Compound; Symmetry; System; Functional; Remark; Result; experimental value
In6TeSSe4; -; two-dimensional (2D) nanosheet, +1.6% uniaxial strain in its plane, at right angles to a shortest lattice vector; GGA-PBEsol; doubtful; CBM depth below vacuum 4.3 eV; -
orthorhombic NiZrSi2; Pmn21, No. 31; -1.6% biaxial strain in the (001) plane; r²SCAN; -; electronic density of states near the Fermi level (within about 0.2 eV) 0.284 states/eV per atom; -
rhombohedral Hf2NiFeO6; R3, No. 146; +1.5% biaxial strain in the (0001) plane; GGA-PBEsol; doubtful; strain-induced change in total energy 11.64 meV/atom; -
monoclinic ordered Mg0.25Zn0.75O; Cm, No. 8; -; PBE+D3(BJ); -; effective mass of electrons 0.20 m_0; -
trigonal SnSi5C6; P3m1, No. 156; -; GLLB-SC; -; effective mass of electrons 0.50 m_0; -
tetragonal AlIrRuTi; P4mm, No. 99; +2% uniaxial strain along [110], other dimensions held; GGA-PBE; without LO-TO splitting; top zone-centre optical mode 388 cm⁻¹; -
rhombohedral TaNaN2; R-3m, No. 166; +1.5% biaxial strain in the (0001) plane; r²SCAN; -; volume 12 Å³/atom; -
hexagonal Sn2Fe3Cr3; P-6m2, No. 187; -2% uniaxial strain along [0001]; GGA-PBE; -; average Poisson strain 0.604 %; -
tetragonal AlRu2Mn; I4/mmm, No. 139; -3% biaxial strain in the (001) plane, other dimensions held; GGA-PBEsol; -; "electronic density of states near the Fermi level (within about 0.4 eV) 0.406 states/eV per atom; largest local spin magnetic moment μ_spin 2.282 Bohr magnetons; strain-induced change in total energy 44.95 meV/atom; average of the two in-plane principal stresses (tension taken as positive) -19.91 GPa"; -
hexagonal HgAg2; P6/mmm, No. 191; -; GGA-PBE; -; volume 20 Å³/atom; -
monoclinic PtTiSe4; C2/m, No. 12; -; PET-MAD-S 1.6 (machine-learned potential); doubtful: it includes the strain energy of another functional's geometry; ΔEf -0.8 eV per atom; -
orthorhombic ordered Sn0.5Si0.5O2; Ima2, No. 46; -; GGA-PBE; -; ΔEf -2.0 eV per atom; -
delta-WC; -; at 4 GPa; GGA-PBEsol; -; out-of-plane (c-axis) ρλ product 26.59 10⁻¹⁶ Ω m²; -
LaV4Ag3O12; C2/m; -; PBE+U; -; "lattice constant a 10.73 Å; b 7.833 Å; cell length c 7.550 Å; angle between the a and c axes of the conventional cell 134.5 deg"; -
hexagonal WNbS4; P-6m2, No. 187; +0.8% biaxial strain in the (0001) plane; rev-vdW-DF2; -; volume 19 Å³/atom; -
monoclinic VTa3S10; Pm, No. 6; -; vdW-DF-C09; -; volume 26 Å³/atom; -
MoS2; -; two-dimensional (2D) nanosheet; GGA-PBEsol; -; CBM depth below vacuum 4.1 eV; -
orthorhombic Mo3VP4; Pmm2, No. 25; -; GGA-PBE; -; ΔEf -0.7 eV per atom; -
cubic Ni7Ti4Ge6; Im-3m, No. 229; -; PET-OMat-S (machine-learned potential); -; volume 14 Å³/atom; -
WMoSTe2Se; Pmn21; -; PBE+D3(BJ); -; effective mass of electrons 0.42 m_0; -
cubic PbTiO3; Pm-3m; -; r²SCAN; -; volume 12 Å³/atom; PbTiO3 (P4mm): volume 12.67 Å³/atom (158 K, diffraction)
monoclinic ordered CdS0.75Se0.25; C2/m, No. 12; -; GGA-PBE; -; electronic density of states near the Fermi level (within about 0.2 eV) 0.060 states/eV per atom; -
monoclinic Nb2O5; P21/m, No. 11; -; r²SCAN; -; calculated lowest direct band-gap energy E_dir 3.280 eV; Nb2O5 (orthorhombic T-phase, Pbam): band gap 3.42 eV (powder, UV-vis spectroscopy)
marcasite FeTe2; -; +1% uniaxial strain along [010]; PET-OMat-S (machine-learned potential); -; volume 21 Å³/atom; unstrained FeTe2 (Pnnm): volume 21.44 Å³/atom (diffraction)
tetragonal NiRu; P4/mmm, No. 123; on the lattice of RuIr; WC; -; magnetic moment 0.0 Bohr magnetons per atom; -
tetragonal PbLi2GeS4; I-4, No. 82; on the lattice of Li2PbGeSe4; r²SCAN; -; calculated lowest direct band-gap energy E_dir 2.092 eV; -
monoclinic Pb4GeSe3Te2; Cm, No. 8; on the lattice of Pb4SnSe3Te2; GGA-PBE; -; calculated bandgap energy 0.5 eV; -
VWTe4; -; two-dimensional (2D) nanosheet, on the lattice of WMoTe4; r2SCAN+rVV10; doubtful; workfunction 5.0 eV; -
hexagonal BaSiN2; P-6m2, No. 187; -; LDA (VWN); -; "electronic density of states near the Fermi level (within about 0.2 eV) 0.427 states/eV per atom; ⟨vF⟩ 5.711 10⁵ m/s"; -
tetragonal ordered Si0.5Ge0.5; I-4m2, No. 119; -1.6% biaxial strain in the (001) plane; GGA-PBEsol; without LO-TO splitting; top zone-centre optical mode 481 cm⁻¹; Si0.5Ge0.5 (diamond-type random alloy, Fd-3m): highest zone-centre phonon 490 cm⁻¹ (film, 300 K, Raman scattering)
hexagonal SnBiPd2; P-6m2, No. 187; -; PET-OMAD-S (machine-learned potential); -; "elastic stiffness c44 47.25 GPa; ν_VRH 0.388; longitudinal sound speed in the polycrystalline material 3.575 km s⁻¹; speed of sound (shear waves, polycrystal) 1.528 km s⁻¹; Debye temperature (elastic) 186.7 K"; -
beta-FeB; Pnma, No. 62; spins alternating (010) planes; GGA-PBE; -; "electronic density of states near the Fermi level (within about 0.2 eV) 0.837 states/eV per atom; largest local spin magnetic moment μ_spin 1.107 Bohr magnetons; ΔE relative to the FM-initialized calculation 56.00 meV per Fe atom"; FeB (Pnma): ordered moment 1.1 μB (for Fe, 4 K, magnetisation)